compound	space group	system	method	remark	result	experimental value
spinel cadmium chromium sulfide	-	-1% equibiaxial strain in (001)	r2SCAN	-	lowest zone-centre optic mode frequency (negative when imaginary) 95.69 cm⁻¹	-
trigonal Zn3SeTe2	P3m1, trigonal	-	PET-OMAD-S (machine-learned potential)	-	atomic volume 26.1 A^3/atom	-
rock-salt silicon carbide	Fm-3m, cubic	ε_[111] = +2.4%, uniaxial	GFN1-xTB (tight binding)	-	atomic volume 9.4 A^3/atom	unstrained SiC (51-layer polytype, R3m): volume 10.34 Å³/atom (diffraction)
tetragonal ordered CoGe0.4Si0.6	P4/mmm, tetragonal	-	PBEsol	-	E_f -0.36 eV per atom	-
monoclinic ordered WSe1.25Te0.75	Cm, monoclinic	-	PET-MAD-S 1.6+D3(BJ) (machine-learned potential)	-	VRH shear modulus G 26.67 GPa; modulus of elasticity (Hill average) 66.19 GPa; Poisson's ratio ν_H in the Hill approximation 0.241	-
t-zirconia	-	-1.2% equibiaxial strain in (001)	PBEsol	-	atomic volume 10.9 A^3/atom	unstrained ZrO2 (P42/nmc): volume 11.13 Å³/atom (diffraction)
Pb2NbZrO6	P4/mmm	-	rVV10	-	calculated electronic band gap 0.00 eV	-
monoclinic FeRuBi2O6	C2/m, monoclinic	external pressure of 1.5 GPa	r²SCAN+rVV10	-	total magnetic moment per atom 0.60 μB per atom	-
orthorhombic LiNa5S6	Amm2, orthorhombic	+2.4% equibiaxial strain in (010)	PBE	-	CBM effective mass 0.37 mₑ	-
rhombohedral SnNb3Ti3Sb	R3, rhombohedral	-	r2SCAN	doubtful: it includes the strain energy of another functional's geometry	E_f -0.33 eV per atom	-
YScGa2N4	Cm	on the lattice of YScAl2N4	r2SCAN	-	CBM effective mass 0.43 mₑ	-
trigonal Bi2Mg2Ba	P-3m1, trigonal	ε_[0001] = +1.2%, uniaxial	PET-OMat-S (machine-learned potential)	without LO-TO splitting	ω_max(Γ) 215 cm⁻¹	-